With PBE+D3(BJ), we obtain for CdSn$_3$O$_4$ (space group Amm2, No. 38) a volume of 17 Å³/atom. Calculations on the (10-10) face of cinnabar-type CdTe (t$_{film}$ = 5.3 Å) with GGA-PBE yield a surface energy of 0.2 J/m2. Calculations on Ca$_2$SeTe (space group R3m, No. 160) with GGA-PBEsol yield a calculated widest gap near the Fermi level of 2.524 eV and a calculated gap between filled and empty levels of 2.524 eV. Calculations on BaFe$_2$PAs (space group I4mm, No. 107) with PET-OMat-S (machine-learned potential) yield a volume of 19 Å³/atom. Calculations on a (001)-oriented film of Co$_3$Se$_4$ (roughly 11 angstroms thick) with r²SCAN (remark: doubtful) yield a work function of 5.1 eV. Calculations on the (100) face of WGeSi (space group I4mm, No. 107) (t$_{film}$ = 8.1 Å) with SevenNet-0 (machine-learned potential) yield a surface energy of 1.5 J/m2. With LDA, we obtain for the (11-20) face of AlCu (space group P-6m2, No. 187) (t$_{film}$ = 6.9 Å) (remark: doubtful: it includes the strain energy of another functional's geometry) a surface energy of 1.3 J/m2. With LDA, we obtain for a neutral Cu antisite on the Al site in Cu$_2$AlGaSe$_4$ (space group I-4, No. 82) (40-atom supercell) a calculated widest gap near the Fermi level of 0.254 eV and a calculated gap between filled and empty levels of 0.000 eV. When undoped CuAl0.5Ga0.5Se2 (alloy) is measured, the band gap is 2.21 eV (single crystal, 10 K, from A exciton series, wavelength-modulated reflectivity). With GGA-PBEsol, we obtain for MoPt$_2$Si$_3$ (space group Pmc2$_1$, No. 26) a lattice constant a of 3.492 Å, a lattice constant b of 9.140 Å and a lattice constant c of 5.465 Å. Measurements on it find a = 3.484, b = 9.151, c = 5.482 Å (293 K, diffraction, on the paper's own axes). Calculations on a neutral N vacancy (site 2 of 4) in Si2GeN4 (space group P21/m) (28-atom cell, from the pure elements) with MACE-MPA-0+D3(BJ) (machine-learned potential) yield a formation energy of 4.1 eV. Calculations on the (0001) face of omega-Ti (t$_{film}$ = 3.7 Å) with GGA-PBEsol yield a surface energy of 2.1 J/m2. As measured, Ti (phase not stated) has a mean surface energy of 1.69 J/m² (at melting point). Calculations on a (001)-oriented film of Ba$_2$SnO$_4$ (thickness of about 13 Å, with substitution of the outermost Ba by Sr) with HSE yield a calculated band gap of 4.2 eV.